DFT results

crystal & space group & case & theory & remark & result & lab value \\
\hline
orthorhombic MgZn$_3$SSe$_3$ & No. 25 & - & r2SCAN & - & mean electronic relative permittivity 5.567; long-wavelength refractive index (mean over directions) 2.360 & - \\
trigonal WPtS$_3$Te & No. 156 & - & r2SCAN+rVV10 & - & density 8.078 g/cm³; mean distance to the nearest neighbour 2.453 Å; lattice constant a 3.463 Å; lattice constant c 11.93 Å; mean distance from the W site to its 3 nearest neighbours 2.418 Å & - \\
Ti3Cd & P63/mmc & - & HSE06 & - & energy of formation 0.12 eV/atom & - \\
tetragonal SrAl$_2$S$_4$ & No. 97 & on the lattice of BaAl2S4 & HISS & - & calculated band gap 5.24 eV & - \\
monoclinic Ta$_2$W$_2$CN$_3$ & No. 6 & - & HSE06 & doubtful: it includes the strain energy of another functional's geometry & energy of formation -0.70 eV/atom & - \\
monoclinic Ga$_2$AlPAs$_2$ & No. 8 & - & HSE06 & - & calculated band gap 2.14 eV & - \\
tetragonal NaYS$_2$ & No. 141 & - & OFR2 & - & volume 21.5 Å³/atom & NaYS2 (R-3m): volume 22.49 Å³/atom (302 K, diffraction) \\
rhombohedral SrAu & No. 166 & - & HISS+SOC & - & volume 36.6 Å³/atom & SrAu (P21/m): volume 29.10 Å³/atom (diffraction) \\
monoclinic YSc$_2$In$_3$Te$_6$ & No. 12 & - & PBEsol & - & volume 30.1 Å³/atom & - \\
cubic SrPd$_7$ & No. 225 & - & SevenNet-l3i5 (machine-learned potential) & - & longitudinal speed of sound in a polycrystal 4.143 km/s; transverse speed of sound in a polycrystal 1.796 km/s; elastic Debye temperature 235.0 K & - \\
monoclinic Ba$_3$CaP$_4$As$_4$ & No. 8 & - & BEEF-vdW & - & energy of formation -0.73 eV/atom & - \\
orthorhombic Ni$_2$AgIn$_3$ & No. 65 & - & MACE-MPA-0 (machine-learned potential) & - & energy of formation -0.10 eV/atom & - \\